## ZnHgMgS₃(112̄0) surface (#156), 7.9 Å film
HSE06@PBE results
conduction band minimum below the vacuum level: 3.87 eV

## norsethite MgBaC₂O₆(112̄0) surface (#166), 10.1 Å film
DFT (PBEsol) results
conduction band minimum below the vacuum level: 2.73 eV

## ordered InSe₀.₅S₀.₅ (#187), Sb dopant on a Se site (Sb_Se), 12.5% Sb
DFT-LDA results
remark: doubtful
cell spin magnetic moment: 0.367 Bohr magnetons
largest local magnetic moment (spin contribution): 0.193 Bohr magnetons

## Sc3SnC (Pm-3m), neutral Sn vacancy, 35-atom cell, from the pure elements
SevenNet-l3i5 (machine-learned potential) results
formation energy: 2.57 eV

## ordered Al₀.₂₅In₀.₇₅P₀.₂₅As₀.₇₅ (#6)
DFT (PBE) results
transverse sound velocity v_t of the polycrystalline aggregate: 2.493 km/s
Debye temperature Θ_D from the average sound velocity: 275.1 K

## Al₈CuCoRu₂ (#123), neutral vacant Ru site (Va_Ru) (next to 8 Al and 2 Co), 24-atom cell
DFT (PBE) results
mean radial shift ⟨Δr⟩ of the defect's first neighbours (negative if inward): -0.062 Å
largest displacement magnitude among host-lattice atoms: 0.066 Å

## In₂Sc₄AlYN₈ (#12)
PET-MAD-S 1.6 (machine-learned potential) results
compression modulus: 195 GPa

## Zr2NbCN2 (Imm2), (010) surface, 6.8 Å film
DFT-LDA results
remark: doubtful: it includes the strain energy of another functional's geometry
surface formation energy: 1.76 J m⁻²

## TlScSe₂(112̄0) surface (#166), 7.8 Å film
DFT-LDA results
ionization potential (IP): 5.04 eV

## SrHfNi2Sb2 (R3m), neutral Sr vacancy, 24-atom cell, from the pure elements
DFT (PBE) results
remark: doubtful: it includes the strain energy of another functional's geometry
formation energy: 2.04 eV

## Y6ScGaN8 (C2/m)
r2SCAN meta-GGA results
cell parameter a: 22.03 Å
cell parameter along the b axis: 3.369 Å
c: 5.906 Å
conventional-cell β: 95.94 degrees

## CoNiSi4 (R-3m), In substituting for Si (4-fold site), 1 in 16
DFT (PBEsol) results
density of electronic states g(E) within roughly 0.4 eV on either side of the Fermi level: 0.224 states/eV per atom

## ordered InP₀.₅As₀.₅ (#25), neutral vacant P site (Va_P), under +1% of biaxial strain in the (100) plane ({110} on the underlying cubic axes), 32-atom cell
DFT-LDA results
mean radial shift ⟨Δr⟩ of the defect's first neighbours (negative if inward): -0.245 Å
largest displacement magnitude among host-lattice atoms: 0.289 Å

## wurtzite cadmium selenide(101̄0) surface, 11.4 Å film
MS2 results
ionization potential (IP): 5.84 eV
experimental value: CdSe (P63mc): ionisation energy 6.62 eV (photoemission)

## Ti3ZrSe7Te, sheet
DFT (PBE) results
calculated bandgap energy: 0.00 eV

## ordered AlAs₀.₂₅P₀.₇₅ (#215)
DFT (PBEsol) results
mean atomic volume: 21.0 Å3/atom

## TaSi₄C₅ (#156), neutral vacant Si site (Va_Si) (site 1 of 4), 40-atom cell, from the pure elements
DFT (PBEsol) results
formation energy: 6.76 eV

## NiLaBN(100) surface (#129), 7.4 Å film
DFT-LDA results
work function: 3.23 eV

## CuAuPtCo(110) surface (#25), 4.4 Å film
EAM (force field) results
surface formation energy: 1.77 J m⁻²

## Sb₂SSeTe (#160), neutral Te antisite on the S site (Te_S), 35-atom cell, from the pure elements
DFT-LDA results
remark: doubtful: it includes the strain energy of another functional's geometry
formation energy: 0.21 eV

## ordered Na₀.₅Li₀.₅NbO₃ (#146)
LAK results
remark: doubtful: it includes the strain energy of another functional's geometry
mixing energy relative to LiNbO₃ and NaNbO₃ in the R3̄ structure: 7.188 meV per atom

## TiRu(110) surface (#221), 12.8 Å film
r2SCAN meta-GGA results
density of electronic states g(E) within roughly 0.2 eV on either side of the Fermi level: 0.552 states/eV per atom

## Ti2InN (P63/mmc), S substituting for N, 1 in 8
DFT (PBE) results
density of electronic states g(E) within roughly 0.4 eV on either side of the Fermi level: 0.536 states/eV per atom

## YB₂C₂ (#127)
r2SCAN meta-GGA results
density of electronic states g(E) within roughly 0.2 eV on either side of the Fermi level: 0.172 states/eV per atom